Computed values

When Bi_Mo in hexagonal ZrMoS4 (P-6m2) (substituted fraction x = 1/4) is calculated with rev-vdW-DF2, the substitution energy is 3.71 eV.
When rhombohedral barium titanate is calculated with DFT (PBE), the volume is 13.4 Å³/atom. Experimentally, it has a volume of 12.84 Å³/atom (diffraction).
We ran DFT (PBE) on tetragonal Sc2InN3 (I4/mmm) and found that its volume is 12.1 Å³/atom.
When the (110) surface of RhTaO4 (I41md) (4.7 Å film) is calculated with revTPSS, the ionization energy is 7.17 eV.
We ran HSE06@PBE on P substituting for N (site 3 of 6) in Ga2AlN3 (Cm) (1 in 18) and found that its calculated widest gap near the Fermi level is 2.997 eV and its calculated gap between filled and empty levels is 2.997 eV. As measured, Ga2AlN3 (alloy, P63mc) has a band gap of 4.09 eV (film, photoluminescence peak).
We ran DFT (PBE) on the (010) surface of PtAuSn8 (C222) (11.8 Å film) and found that its surface energy is 0.32 J/m2.
When hexagonal zinc telluride(11-20) surface (P63mc) (4.2 Å thick layer) is calculated with DFT-LDA, the ionization energy is 5.76 eV. Experimentally, ZnTe (phase not stated) has an ionisation energy of 5.76 eV (photothreshold).
When monoclinic CoPdGeSi(100) surface (P21) (9.4 Å thick layer) is calculated with DFT (PBEsol), the surface energy is 1.04 J/m2.
When Te_S in hexagonal tungsten sulfoselenide (P-6m2) (substituted fraction x = 1/8) is calculated with PET-MAD-S 1.6+D3(BJ) (machine-learned potential), the substitution energy is 1.38 eV.
When rocksalt scandium monoselenide(001) surface (Fm-3m) (13.5 Å thick layer) is calculated with DFT (PBE), the density of states within about 0.2 eV of the Fermi level is 0.588 states/eV per atom.
We ran DFT (PBE) on tetragonal SnSi2Ge3(100) surface (I-4m2) (hydrogen-terminated film, 4.1 Å thick) (remark: doubtful: it includes the strain energy of another functional's geometry) and found that its surface energy relative to the bulk and H2 molecules is 0.273 J/m².
We ran PET-OMat-S (machine-learned potential) on rhombohedral AuCu3(11-20) surface (R-3m) (4.0 Å thick layer) and found that its surface energy is 1.32 J/m2.